Simulation summary

Crystal	Symmetry	Method	Remark	Result	observed
VFe2Ga	Fm-3m	DFT-r2SCAN	doubtful: it includes the strain energy of another functional's geometry	formation energy -0.14 eV atom⁻¹	-
KCl (potassium chloride)	-	GW (G₀W₀@LDA)	-	computed VBM–CBM gap 8.21 eV	band gap = 8.5 eV